{"formula": "Sr2NbO4", "sg": "No. 139", "case": "-1% uniaxial strain along [110]", "xc": "HSEsol", "density of states within about 0.2 eV of the Fermi level [states/eV per atom]": 0.274, "energy relative to the unstrained cell [meV/atom]": 0.533, "uniaxial stress, positive in tension [GPa]": -1.200}
{"formula": "Ba2PdCuP2", "sg": "No. 187", "xc": "PET-OMat-S (machine-learned potential)", "shear modulus (Hill average) [GPa]": 29.97, "Young's modulus (Hill average) [GPa]": 77.02, "elastic constant C11 [GPa]": 109.4, "elastic constant C12 [GPa]": 50.06, "elastic constant C13 [GPa]": 32.19, "elastic constant C33 [GPa]": 94.11}
{"formula": "PtTe2 (platinum ditelluride)", "sg": "No. 58", "xc": "r²SCAN", "density of states within about 0.2 eV of the Fermi level [states/eV per atom]": 0.655}
{"formula": "Sc3NiCu2", "sg": "No. 65", "case": "at 2 GPa", "xc": "r²SCAN", "density of states within about 0.2 eV of the Fermi level [states/eV per atom]": 0.634}
{"formula": "BeHgCd2S4", "sg": "No. 160", "xc": "LDA", "hole mass (harmonic mean over directions) [m_e]": 0.277}
{"formula": "SrPtAuZn", "sg": "R3m", "xc": "GGA-PBEsol", "lowest optical phonon at the zone centre (negative if imaginary) [cm⁻¹]": 79.96}
{"formula": "HfGaAl", "sg": "No. 129", "xc": "HSE", "density of states within about 0.2 eV of the Fermi level [states/eV per atom]": 0.334}
{"formula": "CaPdCuZn", "sg": "No. 160", "xc": "r²SCAN+SOC", "formation energy [eV/atom]": -0.4}
{"formula": "Lu3ZrO", "sg": "No. 221", "xc": "HSE", "theoretical band gap [eV]": 0.0}
{"formula": "CaTlInBr4", "sg": "No. 8", "xc": "GGA-PBEsol", "formation energy [eV/atom]": -1.4}
{"formula": "monoclinic hafnium dioxide", "sg": "No. 14", "xc": "GGA-PBEsol", "volume [Å³/atom]": 11, "observed": "volume 11.53 Å³/atom (diffraction)"}
{"formula": "TaW2VP4", "sg": "C2", "xc": "PBEsol+DMFT", "theoretical band gap [eV]": 0.0}
{"formula": "Sc2LaNi", "sg": "P4mm", "xc": "vdW-DF-cx", "volume [Å³/atom]": 22}
{"formula": "MgSrNF", "sg": "R3m", "xc": "GGA-PBEsol", "mean electron effective mass [m_e]": 0.34}
{"formula": "Sc3In3Al2N8", "sg": "No. 10", "xc": "r²SCAN", "mean electron effective mass [m_e]": 0.87}
{"formula": "AuNiO2", "sg": "No. 166", "xc": "WC", "density of states within about 0.2 eV of the Fermi level [states/eV per atom]": 0.522, "mean Fermi velocity [10⁵ m/s]": 2.721, "spin polarisation near the Fermi level [%]": 73.37, "largest spin moment on one atom [μB]": 0.808}
{"formula": "TiMoGe", "sg": "No. 129", "xc": "r²SCAN", "density [g/cm³]": 7.769, "mean distance to the nearest neighbour [Å]": 2.595, "lattice constant a [Å]": 3.592, "lattice constant c [Å]": 7.169, "mean distance from the Mo site to its 5 nearest neighbours [Å]": 2.625}
{"formula": "Ga4Al2P3As3", "sg": "No. 115", "xc": "r²SCAN", "hole mass (harmonic mean over directions) [m_e]": 0.223}
{"formula": "LaGa6Si", "sg": "P4/mmm", "xc": "HSE", "remark": "doubtful", "density of states within about 0.2 eV of the Fermi level [states/eV per atom]": 0.312}
{"formula": "NaBC", "sg": "No. 194", "case": "-3% biaxial strain in the (0001) plane", "xc": "r²SCAN", "strain normal to the (0001) plane [%]": 0.113}
{"formula": "Ca2CdTe2S", "sg": "No. 71", "xc": "SevenNet-0 (machine-learned potential)", "volume [Å³/atom]": 29}
{"formula": "Zr3FeRh2", "sg": "P4/mmm", "xc": "GGA-PBEsol", "remark": "without LO-TO splitting", "highest zone-center phonon frequency [cm-1]": 214}
{"formula": "NaLi3S2", "sg": "P-4m2", "xc": "r²SCAN", "theoretical band gap [eV]": 3.9}
{"formula": "In2AlPSb2", "sg": "No. 8", "xc": "r²SCAN", "lowest optical phonon at the zone centre (negative if imaginary) [cm⁻¹]": 51.64}
{"formula": "Pb4Cd2Se5Te", "sg": "No. 164", "xc": "GGA-PBEsol", "remark": "without LO-TO splitting", "highest zone-center phonon frequency [cm-1]": 152}
{"formula": "MgNi2In", "sg": "No. 123", "xc": "GGA-PBEsol", "elastic Debye temperature [K]": 331.4}
{"formula": "Sc2ZnAl3", "sg": "No. 166", "xc": "HSE", "theoretical band gap [eV]": 0.0}
{"formula": "palmierite-type Ba3Nb2O8", "xc": "LDA", "remark": "doubtful: it includes the strain energy of another functional's geometry", "formation energy [eV/atom]": -3.2}
{"formula": "ZnAg", "sg": "No. 166", "xc": "r²SCAN+D3(BJ)-ATM+SOC", "density of states within about 0.2 eV of the Fermi level [states/eV per atom]": 0.265, "mean Fermi velocity [10⁵ m/s]": 12.63}
{"formula": "AuAlS2", "sg": "No. 15", "case": "+0.75% biaxial strain in the (001) plane", "xc": "GGA-PBEsol", "lowest optical phonon at the zone centre (negative if imaginary) [cm⁻¹]": 54.82}
{"formula": "Zr2CoGe", "sg": "No. 11", "xc": "HSE", "volume [Å³/atom]": 18}
{"formula": "Pd6CuAu2Zn3", "sg": "No. 65", "case": "at 5 GPa", "xc": "vdW-DF2", "density of states within about 0.4 eV of the Fermi level [states/eV per atom]": 0.280}